According to HSE06 hybrid DFT, monoclinic Fr2K2Br3Cl (Pm) has a me* of 0.37 m₀.
According to DFT (PBEsol), tetragonal Al3PAs2 (I-4m2) (biaxial ε∥ = +1.6%, (110) plane) has a strain-induced change in total energy of 3.784 meV/atom and a direction-averaged in-plane stress σip (positive for tension) of 1.718 GPa.
At the DFT (PBEsol) level, rhombohedral Mg4SnSe2Te3 (R3m) shows a frequency of the lowest Γ-point optical mode (negative values denote imaginary frequencies) of 46.83 cm-1.
According to PET-MAD-S 1.6 (machine-learned potential), tetragonal potassium thallium indium chloride (K2TlInCl8) (I-4) has a transverse wave speed cT in a polycrystalline solid of 1.333 km s⁻¹ and an elastic Debye temperature θD of 142.3 K.
According to DFT (PBEsol), rhombohedral Al7P2As5 (R3m) has an orientationally averaged refractive index in the long-wavelength limit of 3.023 and a birefringence (ne − no) of -0.001.
According to DFT (PBEsol), cubic IrZn6 intermetallic (Fm-3m) (remark: without LO-TO splitting) has a maximum zone-center phonon frequency (no LO-TO splitting) of 252 cm-1.
According to TASK, tetragonal Cs2GeClBr5 (I4mm) has a me* of 0.75 m₀.
In the lab, Al0.8In0.2N (alloy, P63mc) shows a band gap of 4.44 eV (film, in the basal plane, 300 K, spectroscopic ellipsometry). According to SCAN+rVV10, InAl4N5 (R-3m) (at 8 GPa) has a calculated bandgap of 3.77 eV.
At the r²SCAN+rVV10 level, tetragonal FrCs4HBr4 (I4/m) shows a calculated bandgap of 3.34 eV.
According to mTASK, monoclinic BeZn3Se2STe (Cm) has a hole effective mass (harmonic mean over directions) of 0.422 m₀.
At the r2SCAN meta-GGA level, rhombohedral Cd5ZnSSe5 (R3) (biaxial ε∥ = -0.5%, (0001) plane) shows a frequency of the lowest Γ-point optical mode (negative values denote imaginary frequencies) of 36.45 cm-1.
At the PET-OMat-S (machine-learned potential) level, TiCuZn (P4mm) shows an elastic stiffness c44 of 72.73 GPa and a νH of 0.361.